Computed values

- Kr (#229), at a pressure of 4 GPa: rVV10 theoretical bandgap energy 7.10 eV; vs experiment: Kr (solid, Fm-3m) at ambient pressure: band gap = 11.7 eV (20 K, optical absorption)
- Lu3CP (#63): r²SCAN-L average DOS within approximately ±0.2 eV of the Fermi level 0.694 states/eV per atom
- RuOCl2 (#71), at a pressure of 6 GPa: r²SCAN+D3(BJ) theoretical bandgap energy 0.00 eV
- Al2Ga2N3As (#156), -3.6% [0001] uniaxial strain: OFR2 average DOS within approximately ±0.2 eV of the Fermi level 0.083 states/eV per atom, strain energy 11.23 meV per atom, uniaxial tensile stress (negative in compression) -7.965 GPa
- T-YNbO4, at a pressure of 3 GPa: GGA-PBEsol theoretical min. direct gap 4.023 eV; vs experiment: YNbO4 (monoclinic fergusonite, C2/c) at ambient pressure: band gap = 4.56 eV (powder, 300 K, diffuse reflectance)
- LiGaCl4 (#82), at a pressure of 2 GPa: WC theoretical min. direct gap 4.393 eV
- CaC2-III (C2/m): GW (G₀W₀@LDA) theoretical bandgap energy 4.07 eV
- In4Ga2P5As (#156): GGA-PBEsol GH 35.30 GPa, E_Hill 90.32 GPa, stiffness matrix element C11 119.1 GPa, stiffness matrix element C12 43.38 GPa, stiffness matrix element C13 38.34 GPa, stiffness matrix element C33 136.1 GPa
- PtAgCuAl (#47), under biaxial strain of +1.6% in the (001) plane: DFT-LDA mean atomic volume 14.0 Å³/atom
- Ti3Cr2N4 (#12), at a pressure of 4 GPa: HSE average DOS within approximately ±0.2 eV of the Fermi level 0.232 states/eV per atom
- Ti2In (#63): rMS-RPBEl average DOS within approximately ±0.2 eV of the Fermi level 0.896 states/eV per atom
- MnTaSe3 (#11), at a pressure of 4 GPa: rMS-RPBEl average DOS within approximately ±0.2 eV of the Fermi level 0.466 states/eV per atom, max. atomic spin moment ms 3.554 Bohr magnetons
- Y2ZrO2 (I4/mmm): MS1 (remark: doubtful: it includes the strain energy of another functional's geometry) E_f -2.07 eV atom⁻¹
- MnFe7 (#225): r²SCAN E_f 0.12 eV atom⁻¹
- ScMn2Ga4 (I4/mmm): r²SCAN+SOC theoretical bandgap energy 0.00 eV
- Co7Pt (Fm-3m), +3% biaxial strain in the (001) plane: PBEsol+SOC average DOS within approximately ±0.2 eV of the Fermi level 1.182 states/eV per atom, max. atomic spin moment ms 1.768 Bohr magnetons, maximum absolute m_orb over all atomic sites 0.071 Bohr magnetons
- Ag3GeF7 (#160), -1.5% [11-20] uniaxial strain: GGA-PBEsol electron effective mass m* 0.44 m_e
- Ba2CuInO3S (#129): r²SCAN E_f -2.08 eV atom⁻¹
- La4Ir3Ge (#25): MS-PBEl (remark: doubtful: it includes the strain energy of another functional's geometry) E_f -0.67 eV atom⁻¹
- BaS (#194), +6.75% [0001]/[11-20] shear strain: GGA-PBEsol strain energy 11.83 meV per atom, shear component of the stress tensor 1.771 GPa
- Fr2TeCl6 (#225): GGA-PBEsol static εr 7.1
- Y3Ni4Zn2 (#12): MACE-MPA-0 (machine-learned potential) (remark: without LO-TO splitting) highest optical phonon frequency at Γ 187 cm⁻¹
- Ni2Ti3Cu3Al2 (#6): TM net magnetization 0.13 Bohr magnetons per atom
- Ni2AuCuIn2 (#187): PET-OMat-S (machine-learned potential) softest optical mode frequency at q = 0 (negative if unstable) -60.21 cm⁻¹
- mitrofanovite Pt3Te4 (#166): rVV10 mean atomic volume 25.2 Å³/atom; vs experiment: volume = 23.21 Å³/atom (diffraction)
- Hf10Si6C (#162): PET-MAD-S 1.6 (machine-learned potential) mean atomic volume 17.2 Å³/atom
- CaWMnP2 (I-4m2), +1% uniaxial strain along [100]: GGA-PBEsol theoretical bandgap energy 0.00 eV
- C4H4I2HgN2 (C2/c): rVV10 (remark: doubtful) directionally averaged hole effective mass (harmonic mean) 0.721 m_e
- CaGeAs2O8 (#12): LC-ωPBE theoretical min. direct gap 10.48 eV
- Fe4STe3 (#99): r²SCAN+rVV10 E_f -0.13 eV atom⁻¹
- BaIrPtO6 (P312): r²SCAN net magnetization 0.33 Bohr magnetons per atom
- La2Pd2AlInGa4 (Pmm2): HSE average DOS within approximately ±0.2 eV of the Fermi level 0.355 states/eV per atom, GH 40.91 GPa, E_Hill 105.8 GPa, Poisson's ratio from the Hill-averaged bulk and shear moduli 0.294, speed of sound (longitudinal, polycrystalline) 4.396 km s⁻¹, speed of sound (shear waves, polycrystal) 2.376 km s⁻¹